DFT results

crystal	symmetry	theory	E_f [eV/atom]	measured
antifluorite potassium monoxide	-	DFT-r2SCAN	-1.17	formation enthalpy -363 kJ/mol (cubic)
RhCe	Cmcm	DFT-PBE	-0.75	-
IrCs₃F₆	C2/m	DFT-r2SCAN	-2.50	-
CeSbNSe₂	P4/nmm	r2SCAN+rVV10	-1.11	-
HfCo₂Ge	Fm-3m	DFT-r2SCAN	-0.43	-
TaTlS₃	Pnma	r2SCAN+rVV10	-0.96	-
TlMgGaS4	I-4	r2SCAN+rVV10	-0.83	-
rucklidgeite (Bi₂PbTe₄)	R-3m	r2SCAN+rVV10	-0.33	formation enthalpy -150 kJ/mol, or -0.222 eV/atom
K₄O₅S	C2	DFT-r2SCAN	-1.71	-
β-GaS	P63/mmc	r2SCAN+rVV10	-0.77	formation enthalpy -209.2 kJ/mol (298.15 K)
NbGeAs	P4/nmm	DFT-r2SCAN	-0.51	-
Pb₂TlBr₄Cl₃	C2/m	r2SCAN+rVV10	-1.03	-
NiSc	Pm-3m	DFT-r2SCAN	-0.47	formation enthalpy -89.3 kJ/mol (give or take 0.024, by direct synthesis calorimetry)
HgCa₂₆S₂₇	Fm-3m	DFT-r2SCAN	-2.37	-
LuTeI	Pmmn	r2SCAN+rVV10	-1.54	-
NaSiBO4	I-4	DFT-PBEsol	-2.58	-
cubic Sn₂K₂O₃	-	DFT-r2SCAN	-1.59	-
CsIn(SeO3)2	R-3m	DFT-r2SCAN	-1.38	-
PdAsS	P213	DFT-r2SCAN	-0.41	-
Fe₂UGeSi	I4mm	DFT-r2SCAN	-0.34	-
YLuO₂Br₂	Pmma	DFT-r2SCAN	-3.18	-
ordered Ba₀.₅Sr₀.₅O	R-3m	DFT-r2SCAN	-2.85	-
Re₂Hf	P6₃/mmc	DFT-PBE	-0.39	-
PaAlO₄	I4₁/a	DFT-r2SCAN	-3.61	-
AcCuTe2	P21/c	DFT-r2SCAN	-1.20	-
AlCuTeSe	I2₁2₁2₁	r2SCAN+D4	-0.54	-
LaIr3Al2	P6/mmm	DFT-PBE	-0.83	-
NiLaP	I4₁md	DFT-r2SCAN	-1.27	-
Al₂₀Mg₂Sc	Amm2	DFT-r2SCAN	-0.03	-
Tl2TeCl6	Fm-3m	r2SCAN+rVV10	-1.03	-
Ni₁₂SrB₆	R-3m	DFT-r2SCAN	-0.35	-
YBi2O4Cl	P4/mmm	DFT-r2SCAN	-2.23	-